First-principles data

| Compound | Symmetry | System | Method | Remark | Result | expt. |
|---|---|---|---|---|---|---|
| SiO2 | P6222 | +1% uniaxial strain along [0001] | r²SCAN | - | strain energy per atom 0.435 meV/atom; applied uniaxial stress (σ > 0 for tension) 1.080 GPa | - |
| Ni3Cu2Al5 | P4/mmm | ε = +3% along [110], all other strain components zero | GGA-PBE | - | mean nearest-neighbour (NN) spacing 2.515 Å; shortest Cu–neighbor distance in the first coordination shell 2.589 Å; maximum distance from Cu to its first-shell neighbors 2.999 Å | - |
| PbMnTiO4 | I4mm | - | rev-vdW-DF2 | - | maximum site-projected spin moment 2.976 μB | - |
| cubic perovskite CsCaCl3 | Pm-3m | +1.5% biaxial strain in the (110) plane | GGA-PBE | - | calculated minimum vertical band gap 5.440 eV | - |
| MnPS3 | C2/m | biaxially strained by +2% in the (001) plane | rev-vdW-DF2 | - | unit cell dimension a 6.113 Å; lattice parameter b 10.60 Å; c lattice constant 6.655 Å; density ρ 2.941 g/cc; mean nearest-neighbour (NN) spacing 2.162 Å; shortest P–neighbor distance in the first coordination shell 2.053 Å | MnPS3 (monoclinic layered, C2/m): a = 6.05, b = 10.52, c = 6.8 Å (powder, 300 K, diffraction, on the paper's own axes) |
| ZnSnN2 | Pm | - | HSE | doubtful: it includes the strain energy of another functional's geometry | relative energy vs. Pna21 ordering 61.08 meV/atom | - |
| LiNiAsO4 | I-4 | - | PET-OMat-S (machine-learned potential) | - | single-crystal elastic constant C11 56.60 GPa; single-crystal elastic constant C12 73.14 GPa; single-crystal elastic constant C13 43.49 GPa; single-crystal elastic constant C33 58.86 GPa; single-crystal elastic constant C44 31.78 GPa | - |
| Sn3SiC4 | P-43m | +2.4% biaxial strain in the (001) plane, other dimensions held | GGA-PBE | - | ε(0) 14.4 | - |
| TiZrGeSi3 | C222 | - | GGA-PBEsol | - | unit cell dimension a 4.963 Å; lattice parameter b 8.795 Å; c lattice constant 8.497 Å; density ρ 5.301 g/cc; mean nearest-neighbour (NN) spacing 2.610 Å | - |
| In2Ga3As5 | I-4m2 | - | MACE-MPA-0 (machine-learned potential) | without LO-TO splitting | highest phonon wavenumber at q = 0 (without LO–TO splitting) 243 cm^-1 | In0.4Ga0.6As (alloy, F-43m): highest zone-centre phonon 260 cm⁻¹ (far-infrared reflectivity) |
| D022-TiGa3 | - | - | GGA-PBE | - | volume 16.0 Å3/atom | volume 15.75 Å³/atom (diffraction) |
| CO2 | P6222 | - | PET-OMat-S (machine-learned potential) | without LO-TO splitting | highest phonon wavenumber at q = 0 (without LO–TO splitting) 1209 cm^-1 | CO2 (alpha-CO2 (cubic), Pa-3): highest zone-centre phonon 2344 cm⁻¹ (film, 65 K, infrared transmission spectroscopy) |
| CoRuNi2Ge4 | Pm | - | GGA-PBE | - | volume 14.1 Å3/atom | - |
| K2Sb2Al2O7 | P-3m1 | +3.6% shear strain between [1-100] and [0001] | PET-MAD-S 1.6 (machine-learned potential) | - | strain energy per atom 0.678 meV/atom; shearing stress (τ) 0.368 GPa | - |
| BaSrZrNbO6 | P4mm | - | DFT-LDA | - | formation enthalpy -3.57 eV per atom | - |
| TaNb2P3 | Cm | - | PET-OMat-S (machine-learned potential) | - | volume 16.1 Å3/atom | - |
| Li4Na2HgPb | P4/mmm | - | BLYP | without LO-TO splitting | highest phonon wavenumber at q = 0 (without LO–TO splitting) 300 cm^-1 | - |
| DyPt2Si2 | P4/nmm | on the lattice of LaPt2Si2 | GGA-PBEsol | - | density of electronic states g(E) within roughly 0.2 eV on either side of the Fermi level 1.617 states/eV per atom; degree of spin polarisation around E_F -74.74 %; maximum site-projected spin moment 4.674 μB | - |
| Pb5SnS4Se2 | P1 | +0.5% biaxial strain in the (001) plane | GGA-PBEsol | doubtful: the k-mesh, or the interpolation on it, may be too coarse | shortest Se–neighbor distance in the first coordination shell 2.991 Å; maximum distance from Se to its first-shell neighbors 3.068 Å | - |
| CdHgTe2 | P3m1 | at 1 GPa | MACE-MPA-0+D3(BJ) (machine-learned potential) | - | lowest zone-center optical phonon frequency (negative if imaginary) 20.36 cm^-1 | - |
| TaNb2CN2 | P-6m2 | - | MACE-MPA-0 (machine-learned potential) | - | formation enthalpy -0.73 eV per atom | - |
| B2 AuCd | Pm-3m | +0.8% biaxial strain in the (001) plane | GGA-PBEsol | - | density ρ 14.04 g/cc; mean nearest-neighbour (NN) spacing 2.876 Å; shortest Cd–neighbor distance in the first coordination shell 2.876 Å; maximum distance from Cd to its first-shell neighbors 2.876 Å; lattice strain perpendicular to the (001) planes -1.565 % | unstrained AuCd (trigonal, P31m): density 14.02 g/cm³ (298 K, X-ray density, X-ray diffraction) |
| antiperovskite Fe3ZnN | - | - | GGA-PBE | doubtful | density of electronic states g(E) within roughly 0.2 eV on either side of the Fermi level 0.938 states/eV per atom; degree of spin polarisation around E_F 2.50 %; maximum site-projected spin moment 1.590 μB | - |
| Al4PAs3 | Cm | using the Ga4PAs3 cell parameters | rSCAN | - | direction-averaged hole mass m_h (harmonic mean) 0.290 m₀ | - |